Computed values

| formula | space group | system | method | remark | volume [Å³/atom] | lab value |
|---|---|---|---|---|---|---|
| triclinic CaGe2O5 | - | - | GGA-PBEsol | - | 11.4 | volume 11.35 Å³/atom (diffraction) |
| CdMgS4Zn2 | Amm2 | - | r2SCAN meta-GGA | - | 21.7 | - |
| AsPRu4Si2Sr2 | Amm2 | uniaxial strain ε = -1% along [010] | AM05 | - | 17.6 | - |
| HfSSe | P3m1 | -1.5% equibiaxial strain in (0001) | r²SCAN+D3(BJ) | - | 23.1 | - |
| zinc blende beryllium selenide | F-43m | - | LAK | - | 17.6 | - |
| AgPd2W | P4/mmm | +0.75% equibiaxial strain in (001) | rMS-RPBEl | - | 15.6 | - |
| ε-Ag3Sn | Pmmn | - | DFT-LDA | - | 17.6 | volume 18.49 Å³/atom (diffraction) |
| AsO2S4Sb3 | Cm | - | HSE06+D3(BJ) | doubtful: it relaxed to a cell whose proportions differ from the given one's by over 8% | 19.8 | - |
| Ag5Pt | P-62m | - | TM | - | 16.5 | - |
| CaHfNa2Te4 | P2/m | - | PET-OMAD-S (machine-learned potential) | - | 29.6 | - |
| CuSc2O | R3m | -3% biaxial strain in the (0001) plane | r2SCAN meta-GGA | - | 14.0 | - |
| bromine monochloride | Cm | - | rVV10 | - | 31.4 | - |
| In2SSe2 | R-3m | - | r²SCAN+D3(BJ) | - | 24.5 | - |
| MgSrZn2 | R-3m | - | r2SCAN meta-GGA | - | 25.4 | - |
| GaAlP2 | P-4m2 | - | GGA-PBEsol | - | 20.3 | - |
| O6Pb2TaZr | R3m | - | AM05 | - | 13.8 | - |
| ZrNiSi2 | P4/nmm | - | r²SCAN-L | - | 15.3 | - |
| Mg2Cd2Zn2Se5S | C2 | - | GGA-PBEsol | - | 24.8 | - |
| CdSe2Te6Zn7 | Pmm2 | +0.8% equibiaxial strain in (010) | r2SCAN meta-GGA | - | 28.1 | - |
| CdS3Te2Zn4 | R3m | at 2 gigapascals | r²SCAN+rVV10+SOC | - | 23.2 | - |
| 1T-PtS2 | P-3m1 | - | rev-vdW-DF2 | - | 18.2 | volume 18.26 Å³/atom (diffraction) |
| YPt2Li | I4/mmm | - | DFT-LDA | - | 16.6 | - |
| Cd2Hg2SSeTe2 | Pm | - | PET-OMat-S (machine-learned potential) | - | 32.4 | - |
| C4Hf3V | Pm-3m | - | GGA-PBEsol | - | 11.4 | - |
| ordered Sr0.5Ca0.5Ag | Fm-3m | - | DFT-LDA | - | 24.9 | - |
| IrTa2Ti | Fm-3m | - | r2SCAN meta-GGA | - | 16.2 | - |
| AlGa3N3Sb | Cm | -2.4% equibiaxial strain in (001) | r²SCAN+D4 | - | 14.1 | - |
| CsH2K4RbTe2 | I4/mmm | - | DFT-LDA | - | 30.0 | - |
| In2Te | R-3m | at 8 gigapascals | HSE06 hybrid DFT | - | 26.0 | - |
| Al4CaZn3 | P4/mmm | - | GGA-PBEsol | - | 18.2 | - |
| AsGa4P2Sb | I-42m | - | r2SCAN meta-GGA | - | 22.8 | - |
| ordered Rb0.8K0.2H | R-3m | -2% equibiaxial strain in (0001) | PET-OMat-S (machine-learned potential) | - | 25.9 | - |